Computed values

With PET-OMAD-S (machine-learned potential), we obtain for zircon-type YAsO4 (space group I41/amd) a volume of 13 Å³ per atom. Experimentally, it has a volume of 12.40 Å³/atom (diffraction).